BaMg₃Pd in Pm-3m by r²SCAN → bulk modulus 39 GPa
ternary skutterudite Rh₂Ge₃S₃ in R-3 by r²SCAN → elastic constant (C15) 0.3 GPa
LaAuIn₃ in I4mm by r²SCAN → states at the Fermi level 0.28 per eV per atom
Sn₄SbAsSe₂ in P2/m by r2SCAN+rVV10 → calculated band gap with spin-orbit coupling 0.00 eV
Sr₂Ag₄In₅ in Immm by r²SCAN → bulk modulus 51 GPa
K₂NaV₅O₁₄·5H₂O in P-1 by r²SCAN → electron density of states mass 21 m_e, effective density of conduction states at 300 K 2.5e+21 per cm³, distance to the next conduction band 0.03 eV, hole density of states mass 18 m_e, effective density of valence states at 300 K 1.8e+21 per cm³, distance to the next valence band 0.00 eV
FrSr₂IO₆ in R3 by r²SCAN → nearest neighbours (I–O) 1.89 Å, nearest neighbours (Sr–O) 2.41 Å, nearest neighbours (Fr–O) 2.87 Å
Fe₂V₄O₁₃ in P2₁/c by r2SCAN+U shifted to the HSE06 gap → onset of direct absorption at 1 per μm 3.69 eV, calculated onset above band gap 0.14 eV, onset of direct absorption at 10 per μm 3.95 eV, direct absorption at 589 nm 0.00 per μm, efficiency of an ideal solar cell 0.5 μm thick by direct absorption 0.6 %
Y₄TiSi₂O₉F₆ in Cmcm by r2SCAN shifted to the HSE06 gap → refractive index at long wavelengths 1.73, electronic permittivity 2.99, refractive index at 589 nm 1.75, birefringence at long wavelengths 0.019, birefringence at 589 nm 0.022, Abbe number 45
Na2MgSi5O12 in P2/c by r²SCAN → mean Bader basin volume (Na) 7.7 Å³, mean Bader basin volume (Mg) 4.7 Å³, mean Bader basin volume (Si) 2.7 Å³, mean Bader basin volume (O) 14.1 Å³
Co₆Ga₅Ge in Cmmm by r²SCAN → states at the Fermi level per eV per atom of its element (Co 3d) 0.37, states at the Fermi level per eV per atom of its element (Ga 4s) 0.014, states at the Fermi level per eV per atom of its element (Ga 4p) 0.10, states at the Fermi level per eV per atom of its element (Ge 4s) 0.023, states at the Fermi level per eV per atom of its element (Ge 4p) 0.12
inverse spinel NiGa₂O₄ in Imma by GW (G0W0 from r2SCAN) → calculated least direct gap 3.02 eV, calculated band gap with spin-orbit coupling 3.00 eV, quasiparticle weight at valence top 0.74, quasiparticle weight at conduction bottom 0.83; vs experiment: NiGa2O4 (alloy, Fd-3m): band gap = 3.8 eV (film, spectroscopic ellipsometry)
HfFe₃P₂ in C2/m by r²SCAN → volume 13 Å³/atom
C₁₂H₃₈CuO₁₄S₈ in P-1 by r2SCAN+rVV10 → volume 10 Å³/atom
ScHf₃Zr₃N₈ in R-3m by r²SCAN → states at the Fermi level 0.13 per eV per atom
Mg₄Pd₂Sn₅ in P2/m by r²SCAN → permittivity at 633 nm (ε1) -22, permittivity at 633 nm (ε2) 23